According to hybrid DFT (HSE06), cubic AlMgPt6 [#225] (remark: without LO-TO splitting) has a highest-frequency Γ mode without LO–TO splitting of 287 cm-1.

According to DFT (r2SCAN), tetragonal ordered Ga0.5Al0.5N [#123] (-1.5% uniaxial strain parallel to [100]) (remark: without LO-TO splitting) has a highest-frequency Γ mode without LO–TO splitting of 666 cm-1.

At the DFT (r2SCAN) level, orthorhombic CaCdCu4O6 [#25] (under biaxial strain of -1.5% in the (100) plane) (remark: without LO-TO splitting) shows a highest-frequency Γ mode without LO–TO splitting of 618 cm-1.

According to DFT (PBEsol), HgS [P42/mnm] (remark: without LO-TO splitting) has a highest-frequency Γ mode without LO–TO splitting of 294 cm-1. Experiment gives HgS (P3121) a highest zone-centre phonon of 342 cm⁻¹ (Raman and infrared spectroscopy).

At the DFT-LDA level, tetragonal Ga2SiZr [#123] (remark: without LO-TO splitting) shows a highest-frequency Γ mode without LO–TO splitting of 311 cm-1.

According to MACE-MPA-0 (machine-learned potential), tetragonal SnTi2Zn [#139] (remark: without LO-TO splitting) has a highest-frequency Γ mode without LO–TO splitting of 244 cm-1.

At the DFT (r2SCAN) level, tetragonal Hf2Sb3Sn [#115] (under biaxial strain of +1.5% in the (100) plane) (remark: without LO-TO splitting) shows a highest-frequency Γ mode without LO–TO splitting of 195 cm-1.

According to DFT (r2SCAN), cubic CoFe2 [#227] (remark: doubtful; without LO-TO splitting) has a highest-frequency Γ mode without LO–TO splitting of 490 cm-1.

At the DFT (PBEsol) level, stannite Cu2HgSnSe4 [I-42m] (+1.5% uniaxial strain along [110]) (remark: without LO-TO splitting) shows a highest-frequency Γ mode without LO–TO splitting of 222 cm-1.

According to MACE-MPA-0 (machine-learned potential), tetragonal Cr7Mo [#139] (remark: without LO-TO splitting) has a highest-frequency Γ mode without LO–TO splitting of 313 cm-1.

According to hybrid DFT (HSE06), tetragonal AgIn2PSe2 [#119] (remark: without LO-TO splitting) has a highest-frequency Γ mode without LO–TO splitting of 319 cm-1.

According to vdW-DF-cx, Mg2Al2S3Te2 [P-3m1] (at 4.5 GPa) (remark: without LO-TO splitting) has a highest-frequency Γ mode without LO–TO splitting of 585 cm-1.

According to DFT (PBEsol), tetragonal Al2S6Sr3 [#139] (remark: without LO-TO splitting) has a highest-frequency Γ mode without LO–TO splitting of 490 cm-1.

According to DFT (r2SCAN), Ti2Co3NiAl6 [I4mm] (at 3 GPa) (remark: without LO-TO splitting) has a highest-frequency Γ mode without LO–TO splitting of 401 cm-1.

According to rVV10, BrH phase III [#36] (P = 0.5 GPa) (remark: without LO-TO splitting) has a highest-frequency Γ mode without LO–TO splitting of 2167 cm-1.

According to DFT (PBEsol), orthorhombic ordered Cs0.5Rb0.5Te [#26] (remark: without LO-TO splitting) has a highest-frequency Γ mode without LO–TO splitting of 159 cm-1.

At the GFN1-xTB (tight binding) level, hexagonal PbTe [#194] (ε = +1.6% along [11-20], all other strain components zero) (remark: without LO-TO splitting) shows a highest-frequency Γ mode without LO–TO splitting of 159 cm-1. In the lab, unstrained PbTe (rocksalt, Fm-3m) shows a highest zone-centre phonon of 25.81 cm⁻¹ (single crystal, 100 K, inelastic neutron scattering).

At the DFT (r2SCAN) level, tetragonal AsGaOSi [#129] (remark: without LO-TO splitting) shows a highest-frequency Γ mode without LO–TO splitting of 660 cm-1.

At the PET-OMAD-S (machine-learned potential) level, trigonal Al5InN6 [#157] (remark: without LO-TO splitting) shows a highest-frequency Γ mode without LO–TO splitting of 747 cm-1.

At the PET-OMAD-S (machine-learned potential) level, monoclinic AlAsGa2N2 [#8] (remark: without LO-TO splitting) shows a highest-frequency Γ mode without LO–TO splitting of 635 cm-1.

According to hybrid DFT (HSE06), monoclinic AgCoTe4 [#10] (remark: without LO-TO splitting) has a highest-frequency Γ mode without LO–TO splitting of 257 cm-1.

At the hybrid DFT (HSE06) level, tetragonal NbS2 [#136] (P = 2.5 GPa) (remark: without LO-TO splitting) shows a highest-frequency Γ mode without LO–TO splitting of 455 cm-1. In experiments on NbS2 (3-layer polytype, R3m) at ambient pressure, the highest zone-centre phonon is 450 cm⁻¹ (Raman spectroscopy).

At the DFT (PBEsol) level, trigonal C4Cr2SiZr [#156] (remark: without LO-TO splitting) shows a highest-frequency Γ mode without LO–TO splitting of 701 cm-1.

At the DFT (r2SCAN) level, monoclinic BeMg2S3 [#9] (under +3% shear between [010] and [001]) (remark: without LO-TO splitting) shows a highest-frequency Γ mode without LO–TO splitting of 512 cm-1.

At the PET-OMat-S (machine-learned potential) level, tetragonal FePd [#141] (under biaxial strain of +0.5% in the (001) plane) (remark: without LO-TO splitting) shows a highest-frequency Γ mode without LO–TO splitting of 218 cm-1.

According to DFT (PBEsol), trigonal AgCsF6Pb [#149] (remark: without LO-TO splitting) has a highest-frequency Γ mode without LO–TO splitting of 463 cm-1.

At the DFT (PBEsol) level, orthorhombic BrCsF2 [#58] (P = 6 GPa) (remark: without LO-TO splitting) shows a highest-frequency Γ mode without LO–TO splitting of 455 cm-1.

According to MACE-MPA-0 (machine-learned potential), orthorhombic AgPd2Sr2 [#71] (remark: without LO-TO splitting) has a highest-frequency Γ mode without LO–TO splitting of 146 cm-1.

At the r2SCAN+D3(BJ)-ATM level, LaAlB2O6 [R-3] (remark: without LO-TO splitting) shows a highest-frequency Γ mode without LO–TO splitting of 1271 cm-1.

According to optPBE-vdW, LaScIn2O6 [R-3] (remark: without LO-TO splitting) has a highest-frequency Γ mode without LO–TO splitting of 569 cm-1.

According to DFT (PBEsol), GeTi3C3Sn [Amm2] (remark: without LO-TO splitting) has a highest-frequency Γ mode without LO–TO splitting of 608 cm-1.

According to MACE-MPA-0 (machine-learned potential), trigonal Au9LiPt2 [#164] (remark: without LO-TO splitting) has a highest-frequency Γ mode without LO–TO splitting of 251 cm-1.